DFT results

formula; symmetry; system; method; remark; result; measured
ordered Sn₂.₅Si₁.₅Pb; #160; -; optB88-vdW; doubtful: it includes the strain energy of another functional's geometry; E_f 0.3 eV per atom; -
BaPdF₆; #225; -; HSE12s; doubtful; effective mass of electrons 1.21 m₀; -
LuNi2B2C; I4/mmm; -; PBEsol+DMFT; -; calculated bandgap energy 0.0 eV; band gap 0 eV (a metal, no gap)
RuNO2F6; Cmmm; at 4.5 GPa; rVV10; doubtful: it relaxed to a cell whose proportions differ from the given one's by over 8%; maximum spin magnetic moment on a single atom 1.745 μB; -
In₄SbPBi₂; #82; -; GGA-PBEsol; without LO-TO splitting; maximum zone-center phonon frequency (no LO-TO splitting) 289 cm⁻¹; -
SrAl₄O₇; #15; under uniaxial strain of +2% in the [010] direction; DD-r2SCANH; -; calculated lowest direct bandgap 7.588 eV; SrAl4O7 (C2/c): optical gap 5.11 eV (powder, doped with 15% Dy3+, combustion synthesis, UV absorption)
Li₂Cu₂TiS₄; #121; -; GGA-PBEsol; -; "c13 28.45 GPa; c33 56.00 GPa; c44 9.91 GPa; Voigt-Reuss-Hill Poisson ratio ν_VRH 0.320; longitudinal wave speed cL in a polycrystal 4.713 km s⁻¹; transverse acoustic velocity vT in polycrystalline form 2.427 km s⁻¹"; -
TiNbW₂N₄; #38; -; r²SCAN; -; "unit-cell parameter a 2.881 Å; cell parameter along the b axis 5.643 Å; unit-cell edge length c 9.990 Å; crystal density 11.54 g/cm^3; avg. NN distance rNN 2.154 Å"; -
LuNi₂Ge₂; #69; -; r2SCAN-L; -; calculated bandgap energy 0.0 eV; -
GaAl₄P₂As₃; #160; -; OFR2; -; effective mass of electrons 0.35 m₀; -
ZrNbBi; #139; -; r2SCAN+SOC; -; V/N 22 Å^3/atom; -
BaCuAlSi₂; #119; -; HSE; -; calculated bandgap energy 0.0 eV; -
BaS3; P-421m; +1% biaxial strain in the (001) plane; MACE-MPA-0+D3(BJ) (machine-learned potential); -; V/N 26 Å^3/atom; unstrained BaS3 (P21212): volume 24.16 Å³/atom (diffraction)
orthorhombic BeSiN₂; #33; (001) in-plane biaxial strain of +0.8%; GGA-PBEsol; -; "energy difference ΔE with respect to the unstrained lattice 1.896 meV per atom; mean in-plane stress σ∥ (positive = tensile) 4.483 GPa"; -
GaNbO₄; #82; under uniaxial strain of +1% in the [110] direction; PBEsol+DMFT; -; "largest screened d-shell local moment in the paramagnetic phase 0.061 μB; max. instantaneous d moment 1.388 μB"; -
Tl₂H₂I₃Br; #42; (001) in-plane biaxial strain of -0.5%; HISS; -; "calculated lowest direct bandgap 2.910 eV; energy difference ΔE with respect to the unstrained lattice 0.132 meV per atom; mean in-plane stress σ∥ (positive = tensile) -0.129 GPa"; -
Sr₂AlNbO₆; #225; under uniaxial strain of +4.5% in the [111] direction; r2SCAN+D3(BJ)+SOC; -; V/N 12 Å^3/atom; -
α-SnS; #62; under 1.5 GPa; r²SCAN; -; V/N 24 Å^3/atom; SnS (Pnma) at ambient pressure: volume 24.54 Å³/atom (diffraction)
Ni₄MgIn₅Sn₂; #111; -; r²SCAN; -; E_f -0.2 eV per atom; -
MgAg₂TiS₄; #82; -; MACE-MPA-0 (machine-learned potential); without LO-TO splitting; maximum zone-center phonon frequency (no LO-TO splitting) 371 cm⁻¹; -
Li2AlIrO4; P2/m; -; RPA@r2SCAN; -; E_f -2.1 eV per atom; -
γ-GaSe; -; under uniaxial strain of +0.8% in the [11-20] direction; rVV10; -; V/N 26 Å^3/atom; unstrained GaSe (P63/mmc): volume 24.24 Å³/atom (diffraction)
Pd; #166; -; HSE; doubtful: it includes the strain energy of another functional's geometry; E − E_fcc 39.27 meV per atom; -
TiV₂SiC₄; #156; -; HSE; -; V/N 11 Å^3/atom; -
LaAuMn2; R3m; -; PBEsol+SOC; not the ground state; magnetization M 1.9 μB per atom; -
CsNbO₃; #160; -; MS-PBEl; -; effective mass of electrons 1.67 m₀; -
Ag₂SI₄; #87; -; MACE-MPA-0 (machine-learned potential); doubtful: it relaxed to a cell whose proportions differ from the given one's by over 8%; V/N 39 Å^3/atom; -
ordered SnS₀.₄Se₀.₆; #139; -; CAM-B3LYP+SOC; doubtful: it relaxed to a cell whose proportions differ from the given one's by over 8%; V/N 30 Å^3/atom; -
Sc₂YAl₂N₅; #160; (0001) in-plane biaxial strain of -1.5%; HSE; -; lattice strain perpendicular to the (0001) planes 0.544 %; -
Pb₄Sn₂S₃Se₃; #12; -; HSE; -; E_f -0.5 eV per atom; -
BaAs2O4; R-3m; -; r2SCAN+D3(BJ); without LO-TO splitting; maximum zone-center phonon frequency (no LO-TO splitting) 843 cm⁻¹; -
CsTlTaSI₅; #44; -; rMS-RPBEl; doubtful: it relaxed to a cell whose proportions differ from the given one's by over 8%; effective mass of electrons 1.60 m₀; -